Computed values

AgCuI$_2$ (P$\bar{4}$m2) was studied in PET-OMAD-S (machine-learned potential), where its polycrystalline shear modulus in the Voigt-Reuss-Hill approximation equals 9.19 GPa, its Hill-averaged Young's modulus equals 25.58 GPa, its largest normal-mode wavenumber at the simulation cell's Brillouin-zone center equals 146.3 1/cm, its Voigt-Reuss-Hill Poisson ratio ν$_{VRH}$ equals 0.392, its polycrystalline longitudinal sound velocity equals 2.960 km/s and its polycrystalline transverse sound velocity equals 1.247 km/s.

Within PBEsol, InZr$_3$N$_4$ (Pm$\bar{3}$m) is found to have a polycrystalline shear modulus in the Voigt-Reuss-Hill approximation of 114.5 GPa, a Hill-averaged Young's modulus of 294.1 GPa, a largest normal-mode wavenumber at the simulation cell's Brillouin-zone center of 462.6 1/cm, an energy relative to the composition-weighted average of ZrN and InN in their Fm$\bar{3}$m forms of 130.4 meV/atom, a Voigt-Reuss-Hill Poisson ratio ν$_{VRH}$ of 0.283 and a polycrystalline longitudinal sound velocity of 7.055 km/s.

CsCl-type CsBr was studied in PET-OMAD-S (machine-learned potential), where its polycrystalline shear modulus in the Voigt-Reuss-Hill approximation equals 9.07 GPa, its Hill-averaged Young's modulus equals 22.76 GPa, its single-crystal elastic constant C11 equals 30.14 GPa, its single-crystal elastic constant C12 equals 8.05 GPa, its single-crystal elastic constant C44 equals 7.96 GPa and its largest normal-mode wavenumber at the simulation cell's Brillouin-zone center equals 73.48 1/cm. As measured, it has a shear modulus of 8.8 GPa (cubic, polycrystal, 293 K), a Young's modulus of 23 GPa (cubic, 293 K, polycrystalline average calculated from single-crystal elastic data), a C11 of 30.7 GPa (CsCl type, single crystal, 298 K), a C12 of 8.07 GPa (CsCl type, single crystal, 298 K, adiabatic) and a C44 of 7.49 GPa.

Within PET-OMAD-S (machine-learned potential), hexagonal InN (at 1.5 GPa) is found to have a polycrystalline shear modulus in the Voigt-Reuss-Hill approximation of 48.41 GPa, a Hill-averaged Young's modulus of 129.9 GPa, a single-crystal elastic constant C11 of 206.2 GPa, a single-crystal elastic constant C12 of 110.6 GPa, a single-crystal elastic constant C13 of 94.77 GPa and a single-crystal elastic constant C33 of 220.9 GPa. In the lab, InN (P63mc) shows a C11 of 225 GPa (film, grazing-incidence inelastic x-ray scattering), a C13 of 108 GPa (film, grazing-incidence inelastic x-ray scattering) and a C33 of 265 GPa (film, grazing-incidence inelastic x-ray scattering). In the lab, InN (wurtzite, P63mc) at ambient pressure shows a C12 of 104 GPa (300 K).

Within PET-OMat-S (machine-learned potential), LaVBN (P4/nmm) is found to have a polycrystalline shear modulus in the Voigt-Reuss-Hill approximation of 72.20 GPa, a Hill-averaged Young's modulus of 183.7 GPa, a single-crystal elastic constant C11 of 219.8 GPa, a single-crystal elastic constant C12 of 151.6 GPa, a single-crystal elastic constant C13 of 48.48 GPa and a single-crystal elastic constant C33 of 276.0 GPa.

InGaAlP3 (P3m1) was studied in PET-OMAD-S (machine-learned potential), where its polycrystalline shear modulus in the Voigt-Reuss-Hill approximation equals 36.42 GPa, its Hill-averaged Young's modulus equals 93.89 GPa, its single-crystal elastic constant C11 equals 128.7 GPa, its single-crystal elastic constant C12 equals 49.32 GPa, its single-crystal elastic constant C13 equals 41.30 GPa and its single-crystal elastic constant C33 equals 146.0 GPa.

ordered Al$_{0.25}$In$_{0.75}$P (P$\bar{4}$3m) was studied in PBEsol, where its polycrystalline shear modulus in the Voigt-Reuss-Hill approximation equals 35.00 GPa, its Hill-averaged Young's modulus equals 90.32 GPa, its largest normal-mode wavenumber at the simulation cell's Brillouin-zone center equals 394.4 1/cm, its energy relative to the composition-weighted average of InP and AlP in their F$\bar{4}$3m forms equals 7.727 meV/atom, its Voigt-Reuss-Hill Poisson ratio ν$_{VRH}$ equals 0.290 and its empirically predicted hardness H$_V$ equals 5.284 GPa.

Within PET-OMAD-S (machine-learned potential), Pb$_3$La (Pm$\bar{3}$m) is found to have a polycrystalline shear modulus in the Voigt-Reuss-Hill approximation of 8.71 GPa, a Hill-averaged Young's modulus of 24.53 GPa, a single-crystal elastic constant C11 of 47.96 GPa, a single-crystal elastic constant C12 of 42.83 GPa, a single-crystal elastic constant C44 of 18.48 GPa and a Voigt-Reuss-Hill Poisson ratio ν$_{VRH}$ of 0.408.

Within SevenNet-0 (machine-learned potential), MoW$_2$TaC$_4$ (Pmm2) is found to have a polycrystalline shear modulus in the Voigt-Reuss-Hill approximation of 126.7 GPa, a Hill-averaged Young's modulus of 339.5 GPa, a Voigt-Reuss-Hill Poisson ratio ν$_{VRH}$ of 0.340, a polycrystalline longitudinal sound velocity of 6.279 km/s, a polycrystalline transverse sound velocity of 3.094 km/s and an elastic Debye temperature θ$_D$ of 467.0 K.

VFeP (F-43m) was studied in PBEsol, where its polycrystalline shear modulus in the Voigt-Reuss-Hill approximation equals 119.0 GPa, its Hill-averaged Young's modulus equals 305.6 GPa, its single-crystal elastic constant C11 equals 377.8 GPa, its single-crystal elastic constant C12 equals 164.0 GPa and its single-crystal elastic constant C44 equals 127.9 GPa.

TlSe-type InTlSe$_2$ was studied in PBEsol, where its polycrystalline shear modulus in the Voigt-Reuss-Hill approximation equals 14.84 GPa, its Hill-averaged Young's modulus equals 38.23 GPa, its single-crystal elastic constant C11 equals 46.32 GPa, its single-crystal elastic constant C12 equals 17.93 GPa and its single-crystal elastic constant C13 equals 17.53 GPa. In experiments on it, the C11 is 42.11 GPa (single crystal, ultrasonic pulse-echo overlap), the C12 is 12.59 GPa (single crystal, ultrasonic pulse-echo overlap) and the C13 is 8.93 GPa (single crystal, ultrasonic pulse-echo overlap).

ordered Cd$_{0.5}$Zn$_{0.5}$Te (R3m) was studied in PET-OMAD-S (machine-learned potential), where its polycrystalline shear modulus in the Voigt-Reuss-Hill approximation equals 18.44 GPa, its Hill-averaged Young's modulus equals 48.25 GPa, its single-crystal elastic constant C11 equals 68.38 GPa, its single-crystal elastic constant C12 equals 27.88 GPa, its single-crystal elastic constant C13 equals 26.16 GPa and its single-crystal elastic constant C33 equals 81.07 GPa.

Within PBEsol, Rb6Te2Se (Immm) is found to have a polycrystalline shear modulus in the Voigt-Reuss-Hill approximation of 6.01 GPa, a Hill-averaged Young's modulus of 15.69 GPa, a largest normal-mode wavenumber at the simulation cell's Brillouin-zone center of 97.46 1/cm, an energy relative to the composition-weighted average of Rb$_2$Se and Rb$_2$Te in their Fm$\bar{3}$m forms of 4.905 meV/atom, a Voigt-Reuss-Hill Poisson ratio ν$_{VRH}$ of 0.307 and a polycrystalline longitudinal sound velocity of 2.552 km/s.

Within PET-OMAD-S (machine-learned potential), PtCdF$_6$ (R$\bar{3}$) is found to have a polycrystalline shear modulus in the Voigt-Reuss-Hill approximation of 14.55 GPa, a Hill-averaged Young's modulus of 37.20 GPa, a single-crystal elastic constant C11 of 41.33 GPa, a single-crystal elastic constant C12 of 10.06 GPa, a single-crystal elastic constant C13 of 27.90 GPa and a single-crystal elastic constant C33 of 59.89 GPa.

Within PET-OMAD-S (machine-learned potential), cubic perovskite SnBaO$_3$ (at 10 GPa) is found to have a polycrystalline shear modulus in the Voigt-Reuss-Hill approximation of 111.1 GPa, a Hill-averaged Young's modulus of 279.4 GPa, a single-crystal elastic constant C11 of 357.1 GPa, a single-crystal elastic constant C12 of 109.2 GPa, a single-crystal elastic constant C44 of 103.3 GPa and a Voigt-Reuss-Hill Poisson ratio ν$_{VRH}$ of 0.257. As measured, SnBaO3 (Pm-3m) at ambient pressure has a Poisson's ratio of 0.22 (ceramic, 298 K, 95% dense, derived from measured E and G). As measured, SnBaO3 (cubic, Pm-3m) at ambient pressure has a shear modulus of 99.9 GPa (ceramic) and a Young's modulus of 244 GPa (ceramic).

ordered Mg$_{0.5}$Zn$_{0.5}$Te (P$\bar{4}$m2) (-3% biaxial strain parallel to (001)) was studied in PBEsol, where its polycrystalline shear modulus in the Voigt-Reuss-Hill approximation equals 15.06 GPa, its Hill-averaged Young's modulus equals 40.91 GPa, its single-crystal elastic constant C11 equals 77.16 GPa, its single-crystal elastic constant C12 equals 24.66 GPa and its single-crystal elastic constant C13 equals 39.47 GPa.

Within PBEsol, Rb2NaInF6 (Fm-3m) is found to have a polycrystalline shear modulus in the Voigt-Reuss-Hill approximation of 22.89 GPa, a Hill-averaged Young's modulus of 58.11 GPa, a single-crystal elastic constant C11 of 81.30 GPa, a single-crystal elastic constant C12 of 22.26 GPa and a single-crystal elastic constant C44 of 19.30 GPa.

Within PBEsol, double perovskite YNaCs$_2$Br$_6$ is found to have a polycrystalline shear modulus in the Voigt-Reuss-Hill approximation of 9.25 GPa, a Hill-averaged Young's modulus of 23.60 GPa, a single-crystal elastic constant C11 of 36.75 GPa, a single-crystal elastic constant C12 of 8.01 GPa and a single-crystal elastic constant C44 of 6.83 GPa.

Within PET-OMAD-S (machine-learned potential), ZnCu$_2$Ni (P4/mmm) is found to have a polycrystalline shear modulus in the Voigt-Reuss-Hill approximation of 65.09 GPa, a Hill-averaged Young's modulus of 171.8 GPa, a single-crystal elastic constant C11 of 205.8 GPa, a single-crystal elastic constant C12 of 140.6 GPa, a single-crystal elastic constant C13 of 130.1 GPa and a single-crystal elastic constant C33 of 212.6 GPa.

ordered Ga$_{0.5}$Al$_{0.5}$N (R$\bar{3}$m) was studied in PBEsol, where its polycrystalline shear modulus in the Voigt-Reuss-Hill approximation equals 177.7 GPa, its Hill-averaged Young's modulus equals 430.3 GPa, its single-crystal elastic constant C11 equals 544.3 GPa, its single-crystal elastic constant C12 equals 122.2 GPa and its single-crystal elastic constant C13 equals 77.44 GPa.

Within MACE-MPA-0 (machine-learned potential), TaTiGe$_2$ (P4/mmm) is found to have a polycrystalline shear modulus in the Voigt-Reuss-Hill approximation of 63.45 GPa, a Hill-averaged Young's modulus of 167.1 GPa, a single-crystal elastic constant C11 of 230.8 GPa, a single-crystal elastic constant C12 of 170.5 GPa, a single-crystal elastic constant C13 of 51.48 GPa and a single-crystal elastic constant C33 of 361.4 GPa.

ordered Sc$_{0.5}$In$_{0.5}$N (P4/mmm) (applied [001]–[110] shear of +3.6%) was studied in PBEsol, where its polycrystalline shear modulus in the Voigt-Reuss-Hill approximation equals 120.8 GPa, its Hill-averaged Young's modulus equals 300.3 GPa, its strain energy per atom equals 6.261 meV/atom, its shear stress σ$_s$ equals 4.691 GPa and its Voigt-Reuss-Hill Poisson ratio ν$_{VRH}$ equals 0.243.

NaCl-type MgSe was studied in PET-OMAD-S (machine-learned potential), where its polycrystalline shear modulus in the Voigt-Reuss-Hill approximation equals 42.32 GPa, its Hill-averaged Young's modulus equals 103.8 GPa, its single-crystal elastic constant C11 equals 124.7 GPa, its single-crystal elastic constant C12 equals 32.38 GPa, its single-crystal elastic constant C44 equals 39.93 GPa and its largest normal-mode wavenumber at the simulation cell's Brillouin-zone center equals 220.8 1/cm.

Within PET-MAD-S 1.6 (machine-learned potential), NbTa$_2$N$_3$ (P$\bar{6}$m2) is found to have a polycrystalline shear modulus in the Voigt-Reuss-Hill approximation of 220.9 GPa, a Hill-averaged Young's modulus of 523.0 GPa, a single-crystal elastic constant C11 of 548.4 GPa, a single-crystal elastic constant C12 of 144.8 GPa, a single-crystal elastic constant C13 of 95.32 GPa and a single-crystal elastic constant C33 of 723.5 GPa.

Within PET-OMat-S (machine-learned potential), RuWSi (F$\bar{4}$3m) is found to have a polycrystalline shear modulus in the Voigt-Reuss-Hill approximation of 71.32 GPa, a Hill-averaged Young's modulus of 194.5 GPa, a single-crystal elastic constant C11 of 299.7 GPa, a single-crystal elastic constant C12 of 205.7 GPa, a single-crystal elastic constant C44 of 94.35 GPa and a Voigt-Reuss-Hill Poisson ratio ν$_{VRH}$ of 0.363.

rock-salt ZrC (Fm-3m) (at 1.5 GPa) was studied in PET-OMAD-S (machine-learned potential), where its polycrystalline shear modulus in the Voigt-Reuss-Hill approximation equals 141.5 GPa, its Hill-averaged Young's modulus equals 352.1 GPa, its single-crystal elastic constant C11 equals 499.7 GPa, its single-crystal elastic constant C12 equals 93.99 GPa, its single-crystal elastic constant C44 equals 110.8 GPa and its Voigt-Reuss-Hill Poisson ratio ν$_{VRH}$ equals 0.244. In experiments on ZrC (Fm-3m) at ambient pressure, the Young's modulus is 400 GPa (298 K), the C12 is 98.7 GPa (single crystal, 298 K, carbon-deficient, ZrC0.89 to ZrC0.94), the C44 is 160 GPa (roughly, at room temperature, from phonon dispersion curves) and the Poisson's ratio is 0.2. In experiments on ZrC (cubic, Fm-3m) at ambient pressure, the shear modulus is 170 GPa (293 K, polycrystal average from single-crystal data). In experiments on ZrC (rock salt, Fm-3m) at ambient pressure, the C11 is 472 GPa (single crystal).

Within PET-MAD-S 1.6 (machine-learned potential), AlTaC2 (R-3m) is found to have a polycrystalline shear modulus in the Voigt-Reuss-Hill approximation of 171.0 GPa, a Hill-averaged Young's modulus of 418.5 GPa, a single-crystal elastic constant C11 of 523.3 GPa, a single-crystal elastic constant C12 of 121.7 GPa, a single-crystal elastic constant C13 of 111.5 GPa and a single-crystal elastic constant C33 of 534.9 GPa.

Within PET-OMAD-S (machine-learned potential), Sn5Si3 (P-43m) is found to have a polycrystalline shear modulus in the Voigt-Reuss-Hill approximation of 23.95 GPa, a Hill-averaged Young's modulus of 62.16 GPa, a largest normal-mode wavenumber at the simulation cell's Brillouin-zone center of 323.4 1/cm, a ΔH$_{mix}$ from the Fd$\bar{3}$m end members Sn and Si of 127.3 meV/atom, a Voigt-Reuss-Hill Poisson ratio ν$_{VRH}$ of 0.298 and an empirically predicted hardness H$_V$ of 3.616 GPa.

Within LDA, zinc-blende GeC (F-43m) is found to have a polycrystalline shear modulus in the Voigt-Reuss-Hill approximation of 158.3 GPa, a Hill-averaged Young's modulus of 373.7 GPa, a largest normal-mode wavenumber at the simulation cell's Brillouin-zone center of 764.3 1/cm, a Voigt-Reuss-Hill Poisson ratio ν$_{VRH}$ of 0.181, a polycrystalline longitudinal sound velocity of 8.193 km/s and a polycrystalline transverse sound velocity of 5.115 km/s.

Within PET-OMAD-S (machine-learned potential), Al$_4$OsCo$_3$ (Im$\bar{3}$m) is found to have a polycrystalline shear modulus in the Voigt-Reuss-Hill approximation of 123.6 GPa, a Hill-averaged Young's modulus of 306.2 GPa, a largest normal-mode wavenumber at the simulation cell's Brillouin-zone center of 424.4 1/cm, an energy relative to the composition-weighted average of OsAl and CoAl in their Pm$\bar{3}$m forms of -3.020 meV/atom, a Voigt-Reuss-Hill Poisson ratio ν$_{VRH}$ of 0.239 and a polycrystalline longitudinal sound velocity of 6.593 km/s.

RuSe$_2$ (Pa$\bar{3}$) was studied in PET-OMAD-S (machine-learned potential), where its polycrystalline shear modulus in the Voigt-Reuss-Hill approximation equals 100.9 GPa, its Hill-averaged Young's modulus equals 245.3 GPa, its single-crystal elastic constant C11 equals 314.2 GPa, its single-crystal elastic constant C12 equals 58.90 GPa, its single-crystal elastic constant C44 equals 86.13 GPa and its Voigt-Reuss-Hill Poisson ratio ν$_{VRH}$ equals 0.216.

Within PBEsol, zinc-blende ZnS (F-43m) (at 5 GPa) is found to have a polycrystalline shear modulus in the Voigt-Reuss-Hill approximation of 33.78 GPa, a Hill-averaged Young's modulus of 91.14 GPa, a single-crystal elastic constant C11 of 126.7 GPa, a single-crystal elastic constant C12 of 87.43 GPa and a single-crystal elastic constant C44 of 48.56 GPa. Experimentally, ZnS (F-43m) at ambient pressure has a C11 of 104.6 GPa (single crystal, 300 K). Experimentally, ZnS (cubic, F-43m) at ambient pressure has a shear modulus of 33 GPa (293 K, polycrystal average from single-crystal data) and a C44 of 45.1 GPa (single crystal, 298 K, adiabatic). Experimentally, ZnS (sphalerite, F-43m) at ambient pressure has a C12 of 65 GPa (single crystal, 298 K). Experimentally, ZnS (zincblende, F-43m) at ambient pressure has a Young's modulus of 75 GPa.